DFT results

formula, space group, system, experimental value, method, remark, incompressibility [GPa]
CsHgSb, P6_3/mmc, -, -, PET-MAD-S 1.6+D3(BJ) (machine-learned potential), -, 23
magnesium germanium nitride (MgGeN2), P3m1, -, -, PET-OMAD-S (machine-learned potential), -, 136
GeSi7, P-4m2, -, -, DFT (PBE), -, 85
TiPtSi2, Pmmm, -, -, PET-OMat-S (machine-learned potential), doubtful: it relaxed to a cell whose proportions differ from the given one's by over 8%, 151
InGaSeTe, R3m, -, -, SevenNet-0+D3(BJ) (machine-learned potential), -, 27
InLiO, P4/mmm, -, -, SevenNet-l3i5 (machine-learned potential), -, 85
Ta2WCo9, P-3m1, -, -, SevenNet-l3i5 (machine-learned potential), -, 270
1T-SnSe2, P-3m1, -, -, DFT-LDA, -, 38
SrHg2, P6/mmm, -, -, DFT-LDA, "doubtful: the pseudopotential, basis or grid may have caused an error", 65
HgZnSeTe, R3m, -, -, DFT (PBE), -, 44
NbVN2, Pmm2, -, -, MACE-MPA-0 (machine-learned potential), -, 314
CsNbSe3, Pm-3m, -, -, vdW-DF-cx, -, 68
K2Zn3P2I2, Ima2, -, -, PET-OMAD-S (machine-learned potential), doubtful, 19
body-centered tetragonal tin, I4/mmm, -, "bulk modulus 56.65 GPa (body-centered tetragonal, high-pressure phase, extrapolated to zero pressure, diamond anvil XRD)", PET-OMat-S (machine-learned potential), -, 49
Mg5ZnO6, P4/mmm, -, -, MACE-MPA-0 (machine-learned potential), -, 152
RbSrBi, Imm2, -, -, PET-MAD-S 1.6 (machine-learned potential), -, 18
In4GaAs5, I-4m2, -, -, DFT (PBE), -, 50
CuFeZr2O6, R3, -, -, MACE-MPA-0 (machine-learned potential), -, 152
germanium diselenide (GeSe2), P-3m1, -, -, optB88-vdW, -, 31
TaW2MoS8, P-6m2, -, -, GFN1-xTB (tight binding), -, 60
tantalum arsenide (TaAs), I4_1md, -, -, DFT (PBE), -, 175
BaSrPd4P4, C2/m, -, -, PET-OMAD-S (machine-learned potential), -, 109
Ag3As, P63/mmc, -, -, PET-OMAD-S (machine-learned potential), -, 90
SnZrS2Se2, P3m1, -, -, PBE+D3(BJ), -, 35
SrHf7, Pmm2, -, -, DFT (PBE), -, 81
GeSe, Pnma, on the lattice of GeS, unstrained GeSe (Pnma): bulk modulus 37.9 GPa, r²SCAN+rVV10, -, 52
TiCoPt3Si10, R3m, -, -, PET-OMat-S (machine-learned potential), -, 131
face-centered cubic palladium, -, -, bulk modulus 180 GPa (fcc), DFT (PBEsol), -, 205
AsSbCl3I3, P3, -, -, PBE+D3(BJ), -, 7
ReMoO6, P4mm, -, -, DFT (PBE), -, 178
wurtzite SiGe, P63mc, -, -, r2SCAN meta-GGA, -, 86
Mg4HfN4, P-43m, -, -, DFT (PBEsol), -, 137